First-principles data

C₉H₅N (space group P-1), P = 1.5 GPa by rVV10 (remark: without LO-TO splitting) => ω_max(Γ) 3143 cm⁻¹
K₈AgAuBr₆ (space group Immm) by r2SCAN (remark: doubtful) => directionally averaged hole effective mass (harmonic mean) 1.801 m_e
ilmenite-type ZnSnO3 (space group R-3), +1% uniaxial strain along [0001], other dimensions held by LDA => directionally averaged hole effective mass (harmonic mean) 2.052 m_e
BaAg₂AlTe₄ (space group I-42m), cell parameters taken from BaAg₂AlSe₄ by rMS-RPBEl => DOS near EF (about ±0.2 eV) 0.301 states/eV per atom
CdAl2O4 (space group Imma), +1.5% biaxial strain in the (001) plane by MACE-MPA-0 (machine-learned potential) => mean atomic volume 11.1 Å³/atom
Zr3WSe6 (space group R-3) by r2SCAN => mean atomic volume 22.2 Å³/atom
Ag₂Sn (space group Cmcm) by r2SCAN => DOS near EF (about ±0.2 eV) 0.266 states/eV per atom, G_VRH 21.38 GPa, Hill-averaged Young's modulus 58.65 GPa, Voigt-Reuss-Hill Poisson ratio ν_VRH 0.372, polycrystalline longitudinal elastic wave velocity vl 3.350 km s⁻¹, shear sound speed (polycrystalline) 1.514 km s⁻¹
tetragonal SrTiO3 (space group I4/mcm) by LDA => mean atomic volume 11.5 Å³/atom; vs experiment: volume = 11.84 Å³/atom (diffraction)